DFT results

| compound | symmetry | case | theory | volume [Å³ per atom] | experimental value |
|---|---|---|---|---|---|
| Am1 I6 La1 | P6̄, hexagonal | SL with (m, n) = (1, 1) | DFT (r2SCAN) | 40.3 | - |
| Cu3 Li1 | Pm3̄m, cubic | - | MACE-MPA-0 (machine-learned potential) | 12.2 | - |
| L12 TiPt₃ | Pm3̄m, cubic | - | EAM (force field) | 15.5 | volume 14.80 Å³/atom (diffraction) |
| Br4 Li2 Mn1 | Cmmm, orthorhombic | - | DFT (PBEsol) | 22.8 | - |
| Mg2RuIrZn2 | Amm2 | 1 + 1 superlattice | DFT (PBEsol) | 14.5 | - |
| MoWAl10 | P312 | 1 + 1 superlattice | BLYP | 16.0 | - |
| Cu3 Si1 | Pmmn, orthorhombic | - | DFT (r2SCAN) | 11.7 | - |
| Co2 Ir1 Ni2 | P4/m, tetragonal | SL with (m, n) = (1, 1) | SevenNet-l3i5 (machine-learned potential) | 11.5 | - |
| fluorite-type CuAl2 | Fm-3m | - | PET-OMAD-S (machine-learned potential) | 15.7 | CuAl2 (I4/mcm): volume 14.96 Å³/atom (diffraction) |
| rutile WO₂ | P4₂/mnm, tetragonal | - | DFT (r2SCAN) | 11.1 | WO2 (P21/c): volume 11.09 Å³/atom (diffraction) |
| Si1 Ti2 | I4/mcm, tetragonal | - | DFT (PBEsol) | 15.1 | - |
| Hg1 Se1 Te2 Zn2 | C222, orthorhombic | - | PET-OMat-S (machine-learned potential) | 26.7 | - |
| Ag1 K1 P1 Rb1 | Ama2, orthorhombic | - | hybrid DFT (HSE06) | 30.4 | - |
| Fe1 Mn1 P4 W2 | P3̄m1, trigonal | SL with (m, n) = (1, 1) | DFT (PBEsol) | 13.0 | - |
| Al2 Cr1 Mn1 V4 | Pmmm, orthorhombic | SL with (m, n) = (2, 2) | DFT (PBEsol) | 12.6 | - |
| Cu6 In1 Ti1 | Pmm2, orthorhombic | SL with (m, n) = (1, 1) | DFT (PBEsol) | 13.0 | - |